DFT results

orthorhombic CsHg2InSe4 (I222), arsenic dopant on a selenium site, sublattice concentration 1/16 by HSE -> lattice parameter a 6.890 Å, unit-cell parameter b 8.694 Å, unit-cell parameter c 9.637 Å, mean dopant–neighbour distance over the 2 closest atoms 2.576 Å, change in cell volume per atom 0.229 %
monoclinic SrYCuSe3 (P21/m), antimony dopant on a selenium site (next to 1 Cu), sublattice concentration 1/12 by r²SCAN -> lattice parameter a 8.664 Å, unit-cell parameter b 4.075 Å, unit-cell parameter c 9.146 Å, average distance from the dopant atom to the nearest neighboring atom 2.567 Å, change in cell volume per atom 2.255 %
monoclinic ordered In0.6Ga0.4Sb (Cm), aluminum dopant on a gallium site, sublattice concentration 1/6 by r²SCAN -> lattice parameter a 7.812 Å, unit-cell parameter b 22.63 Å, unit-cell parameter c 4.510 Å, mean dopant–neighbour distance over the 4 closest atoms 2.696 Å, change in cell volume per atom 0.086 %
Sc3InO6 (R-3), Y substituting for Sc (site 1 of 2), 1 in 12 by r²SCAN -> lattice parameter a 5.466 Å, unit-cell parameter c 15.09 Å, mean dopant–neighbour distance over the 6 closest atoms 2.233 Å, change in cell volume per atom 1.687 %
monoclinic ordered Hf0.5Zr0.25Ti0.25Se2 (C2/m), bismuth dopant on a hafnium site, sublattice concentration 1/8 by r²SCAN+D3(BJ) -> lattice parameter a 12.19 Å, unit-cell parameter b 7.481 Å, unit-cell parameter c 8.885 Å, mean dopant–neighbour distance over the 6 closest atoms 2.854 Å, change in cell volume per atom 0.437 %
delafossite PdCoO2, titanium dopant on a cobalt site, sublattice concentration 1/7 by r²SCAN -> lattice parameter a 2.844 Å, unit-cell parameter c 17.97 Å, mean dopant–neighbour distance over the 6 closest atoms 1.960 Å, change in cell volume per atom 2.198 %
tetragonal U2Ir2In (P4/mbm) by GGA-PBEsol -> lattice parameter a 7.598 Å, unit-cell parameter c 3.459 Å; vs experiment: a = 7.596 Å (X-ray diffraction)
tetragonal Pd2Au2Bi (P4/mbm) by r²SCAN -> lattice parameter a 7.246 Å, unit-cell parameter c 3.597 Å, density 14.35 g/cm3, average nearest-neighbor distance ⟨d_NN⟩ 2.778 Å, shortest interatomic contact 2.774 Å
RuSe2 (C2/m), Nb substituting for Ru, 1 in 12 by r²SCAN+D3(BJ) -> lattice parameter a 12.62 Å, unit-cell parameter b 3.572 Å, unit-cell parameter c 5.800 Å, mean dopant–neighbour distance over the 8 closest atoms 2.668 Å, change in cell volume per atom -0.284 %
monoclinic Mn2Pd3Au6 (C2/m) by GGA-PBEsol -> lattice parameter a 8.944 Å, unit-cell parameter b 3.949 Å, unit-cell parameter c 10.16 Å, density 15.46 g/cm3, average nearest-neighbor distance ⟨d_NN⟩ 2.778 Å, conventional unit cell angle β 105.5 degrees
tetragonal Li2LaAlO4 (I-42m), magnesium dopant on a lithium site, sublattice concentration 1/8 by r²SCAN -> lattice parameter a 5.270 Å, unit-cell parameter c 6.574 Å, mean dopant–neighbour distance over the 4 closest atoms 1.978 Å, change in cell volume per atom 1.573 %
tetragonal ordered In0.875Ga0.125Sb (P-4m2) by r²SCAN -> lattice parameter a 4.602 Å, unit-cell parameter c 26.02 Å
Mn2Sb2O7 (Fd-3m) by GGA-PBEsol (remark: not the ground state) -> lattice parameter a 10.16 Å; vs experiment: a = 10.107 Å (neutron powder diffraction)
orthorhombic SrIrIn2 (Cmcm) by r²SCAN -> lattice parameter a 4.365 Å, unit-cell parameter b 11.02 Å, unit-cell parameter c 8.056 Å; vs experiment: a = 4.348, b = 11.026, c = 7.986 Å (powder, X-ray diffraction, on the paper's own axes)
monoclinic ordered MoSe0.75Te1.25 (Pm), aluminum dopant on a molybdenum site (site 4 of 4), doped with 25% aluminum by r²SCAN+rVV10 -> lattice parameter a 6.222 Å, unit-cell parameter b 3.487 Å, unit-cell parameter c 14.05 Å, mean dopant–neighbour distance over the 6 closest atoms 2.678 Å, change in cell volume per atom 6.487 %
tetragonal Zr2InSn (P4/mmm), thallium dopant on an indium site, sublattice concentration 1/8 by r²SCAN -> lattice parameter a 4.496 Å, unit-cell parameter c 4.374 Å, mean dopant–neighbour distance over the 12 closest atoms 3.162 Å, change in cell volume per atom 0.246 %